Simulation summary

According to PET-OMat-S (machine-learned potential), FePtNi in P3m1, no. 156 has a volume of 13.0 Å³/atom. At the LDA level, a (110) film of Fe3Ni2 (approx. thickness: 8 Å, orientation: {321} (parent cubic basis), substitution: Mn for outermost Fe) shows a net moment of 1.89 μB/atom. At the PBEsol level, the (11-20) facet of Ga2AsSb in R3m, no. 160 (thickness t = 4.2 Å) shows a surface energy of 0.47 J/m2. Experiment gives CdS (F-43m) a volume of 24.81 Å³/atom (diffraction). At the PBEsol level, zinc-blende CdS in F-43m shows a volume of 24.9 Å³/atom. At the r2SCAN+D3(BJ) level, P substituting for Te (site 4 of 4) in WMoTe4 in P21/m (6.25% P) shows a density of states within about 0.4 eV of the Fermi level of 0.281 states/eV per atom. Experimentally, Cr (Im-3m) has a mean surface energy of 2.3 J/m² (at the melting point). According to MACE-MPA-0 (machine-learned potential), the (110) facet of elemental chromium in Im-3m, no. 229 (thickness t = 6.0 Å) has a surface energy of 3.11 J/m2. When TaC (phase not stated) is measured, the mean surface energy is 1.29 J/m² (1373 K). At the PBEsol level, the (001) facet of rock-salt tantalum(IV) carbide (thickness t = 8.9 Å) shows a surface energy of 1.84 J/m2. At the LDA level, zinc-blende SnC in F-43m shows a volume of 15.2 Å³/atom.